| Formula | Space group | System | Theory | Remark | Result | observed |
|---|---|---|---|---|---|---|
| Ga5As4Sb | Cm, No. 8 | - | GGA-PBEsol | - | minimum optical phonon frequency ω_min at the Γ point (imaginary modes negative) 52.79 cm^-1 | - |
| CaMg2Sb2 | P-3m1, No. 164 | - | GGA-PBEsol | without LO-TO splitting | highest-frequency Γ mode without LO–TO splitting 244 cm^-1 | - |
| L12 NbIr3 | - | pressure: 2 GPa | r²SCAN | - | cell volume per atom 15 Å3/atom | NbIr3 (Pm-3m) at ambient pressure: volume 14.72 Å³/atom (diffraction) |
| PtPdAgSi | P4mm, No. 99 | - | HSE | doubtful: it includes the strain energy of another functional's geometry | formation enthalpy -0.5 eV atom⁻¹ | - |